Task: estimate the DFT (PBEsol) result for AgAl [P6$_{3}$/mmc].
Answer: volume 16 Å³/atom
Experiment gives AgAl (R-3m) a volume of 17.18 Å³/atom (diffraction).

Task: estimate the rigid-ion Morse (force field) result for rocksalt ZnO [Fm$\bar{3}$m].
Answer: volume 9 Å³/atom
Experiment gives ZnO (P63mc) a volume of 11.90 Å³/atom (293 K, diffraction).

Task: estimate the PBE+D3 result for InGaN2 [R3m].
Answer: volume 14 Å³/atom

Q: What does PW91 give for ordered Sc$_{0.5}$Al$_{0.5}$N [P3m1] (+2.4% biaxial strain in the (0001) plane)?
A: The volume is 13 Å³/atom.

Task: estimate the PET-OMAD-S (machine-learned potential) result for Ba [Im-3m].
Answer: volume 58 Å³/atom
Experimentally, it has a volume of 62.50 Å³/atom (5 K, diffraction).

Task: estimate the DFT (PBEsol) result for NbRuRhGa [P4mm].
Answer: volume 14 Å³/atom

Q: What does DFT (PBEsol) give for B1 ZnS?
A: The volume is 16 Å³/atom.
In experiments on ZnS (16-layer polytype, P63mc), the volume is 19.78 Å³/atom (diffraction).

Q: What does DFT (PBEsol) give for Ti$_{3}$AlC [Pm$\bar{3}$m]?
A: The volume is 14 Å³/atom.

Task: estimate the optB86b-vdW result for NaTl-type LiZn [Fd$\bar{3}$m].
Answer: volume 14 Å³/atom
When LiZn (Fd-3m) is measured, the volume is 15.14 Å³/atom (diffraction).

Task: estimate the PET-MAD-S 1.6 (machine-learned potential) result for Mo [Im-3m] (+3% uniaxial strain along [111]).
Answer: volume 16 Å³/atom
Measurements on unstrained Mo (Im-3m) find a volume of 15.57 Å³/atom (diffraction).

Task: estimate the r2SCAN meta-GGA result for InBP$_{2}$ [R$\bar{3}$m].
Answer: volume 16 Å³/atom

Task: estimate the EAM (force field) result for TiMo$_{2}$ [I4/mmm].
Answer: volume 16 Å³/atom